DFT results

When 8H-silicon carbide (P6_3mc, no. 186) (started as P63mc) is calculated with EDIP (force field), the isotropic shear modulus μ (Hill approximation) is 152.2 GPa, the Young's modulus (Voigt–Reuss–Hill average) is 372.8 GPa, the elastic stiffness c11 is 436.6 GPa, the elastic stiffness c12 is 129.0 GPa, the elastic stiffness c13 is 112.3 GPa and the elastic stiffness c33 is 453.1 GPa. Experiment gives SiC (phase not stated) a shear modulus of 192 GPa (ceramic, armour-grade tile, density 3.154 g/cm3, ultrasonic). Experiment gives SiC (α, P63mc) a Young's modulus of 414 GPa (ceramic).

When ZrNb2N3 (P-62m, no. 189) (on the lattice of TaNb2N3) is calculated with DFT-PBE, the DOS within ~0.4 eV of EF is 0.322 states/eV per atom.

When PtCo2Si6 (Immm, no. 71) is calculated with PET-OMat-S (machine-learned potential), the volume per atom is 13.9 Å³/atom.

When niobium disulfide (NbS2) (P-3m1, no. 164) is calculated with r²SCAN+rVV10, the volume per atom is 19.6 Å³/atom.

When RhPtP2F2 (P3m1, no. 156) (at 1.5 GPa) is calculated with TPSS, the DOS within ~0.2 eV of EF is 0.382 states/eV per atom.

We ran DFT-PBEsol on Zn2HfGeO6 (R3) and found that its volume per atom is 10.5 Å³/atom.

We ran DFT-PBEsol on Ga4AlPAs4 (R3m, no. 160) (-2% biaxial strain in the (0001) plane) and found that its lattice constant a is 3.895 Å, its unit-cell parameter c is 49.16 Å, its calculated density is 4.910 g/cm3, its average nearest-neighbour interatomic distance is 2.396 Å, its shortest bond length from P to its first coordination sphere is 2.354 Å and its longest P–X distance (X = first-shell neighbor) is 2.374 Å.

We ran LAK on TaSi (Pnma, no. 62) (remark: doubtful: it includes the strain energy of another functional's geometry) and found that its E_form is -0.37 eV per atom.

We ran DFT-PBE on a sheet of Sb2SeTe2 (+0.5% biaxial strain in its plane) (remark: without LO-TO splitting) and found that its maximum zone-center phonon frequency (no LO-TO splitting) is 178 1/cm.

When Al8Se5S3 (P3m1) is calculated with PET-OMat-S+D3(BJ) (machine-learned potential), the elastic stiffness c44 is 8.94 GPa and the Poisson's ratio from the Hill-averaged bulk and shear moduli is 0.246.

We ran DFT-PBEsol on Ca2H3AsO6 (P-62m, no. 189) (remark: without LO-TO splitting) and found that its maximum zone-center phonon frequency (no LO-TO splitting) is 3717 1/cm.

When TaW2Mo (F-43m) is calculated with PET-OMat-S (machine-learned potential), the volume per atom is 16.5 Å³/atom.

We ran DFT (LDA) on ordered Sn0.5Ge0.5 (P3m1, no. 156) and found that its E_form is 0.08 eV per atom.

When Ni3Al4 (C2/m, no. 12) (-0.5% uniaxial strain along [001]) is calculated with DFT-PBE, the DOS within ~0.2 eV of EF is 0.507 states/eV per atom, the ΔE vs. the undeformed cell is 0.047 meV/atom and the uniaxial stress (tension positive) is -0.214 GPa.

When TaVO4 (Cmmm, no. 65) (spins ferromagnetic) is calculated with revPBE (remark: doubtful: it includes the strain energy of another functional's geometry), the E_form is -2.44 eV per atom.

We ran DFT (LDA) on PbZnTe2 (P-6m2, no. 187) and found that its computed electronic band gap is 0.27 eV.

We ran optB88-vdW on SnSi7 (P-43m) and found that its volume per atom is 22.1 Å³/atom.

We ran MACE-MPA-0 (machine-learned potential) on Al3GaS6 (R3) (+1.5% uniaxial strain along [0001]) and found that its volume per atom is 18.1 Å³/atom.

When ruthenium diboride (RuB2) (Pmmn, no. 59) (-0.8% uniaxial strain along [100]) is calculated with DFT (LDA), the DOS within ~0.2 eV of EF is 0.206 states/eV per atom.

We ran DFT-PBE on hafnium silicate (HfSiO4) (P2_1, no. 4) and found that its volume per atom is 21.3 Å³/atom. Measurements on HfSiO4 (I41/amd) find a volume of 10.73 Å³/atom (diffraction).

We ran DFT-PBE on ordered PbS0.5Se0.5 (P4/mmm, no. 123) and found that its E_form is -0.54 eV per atom.

We ran PET-OMAD-S (machine-learned potential) on ScAlN2 (P-6m2) (on the lattice of GaAlN2) (remark: without LO-TO splitting) and found that its maximum zone-center phonon frequency (no LO-TO splitting) is 848 1/cm.

When Au2S3I (R-3m, no. 166) is calculated with SevenNet-l3i5 (machine-learned potential), the isotropic shear modulus μ (Hill approximation) is 6.75 GPa, the Young's modulus (Voigt–Reuss–Hill average) is 19.08 GPa, the elastic stiffness c11 is 44.82 GPa, the elastic stiffness c12 is 27.38 GPa, the elastic stiffness c13 is 34.04 GPa and the elastic stiffness c33 is 61.20 GPa.

We ran DFT-PBEsol on TiBiFe2O6 (R3, no. 146) and found that its volume per atom is 11.3 Å³/atom.

We ran PET-MAD-S 1.6 (machine-learned potential) on Li3Al2Bi2 (C2/m, no. 12) and found that its lowest ω_opt(Γ) (< 0 if imaginary) is 14.58 1/cm.

We ran DFT-PBE on hexagonal cadmium telluride (-1% biaxial strain in the (0001) plane) (remark: without LO-TO splitting) and found that its maximum zone-center phonon frequency (no LO-TO splitting) is 135 1/cm. In the lab, unstrained CdTe (F-43m) shows a highest zone-centre phonon of 141 cm⁻¹ (Raman scattering).

We ran DFT (LDA) on InB2AsSb2 (I-4m2, no. 119) and found that its calculated density is 5.981 g/cm3, its average nearest-neighbour interatomic distance is 2.324 Å, its lattice constant a is 3.337 Å, its unit-cell parameter c is 22.69 Å and its average distance from the B site to its 4 nearest neighbors is 2.142 Å.

When AgCuGa2Se4 (I-4) is calculated with PBE+D3(BJ), the computed direct band gap is 0.177 eV.

When Si3P4 (P6_3/m, no. 176) (at 1 GPa) is calculated with PBE+D3, the volume per atom is 21.4 Å³/atom.

We ran rev-vdW-DF2 on ordered W0.5Mo0.5Te2 (P-6m2, no. 187) and found that its elastic stiffness c33 is 46.66 GPa, its elastic stiffness c44 is 20.88 GPa and its Poisson's ratio from the Hill-averaged bulk and shear moduli is 0.185.

We ran DFT-r2SCAN on Si2C (P3m1) (at 6 GPa) and found that its DOS within ~0.4 eV of EF is 0.140 states/eV per atom.

We ran optB88-vdW on RuCo3Si4 (R3, no. 146) (remark: doubtful: it includes the strain energy of another functional's geometry) and found that its E_form is -0.46 eV per atom.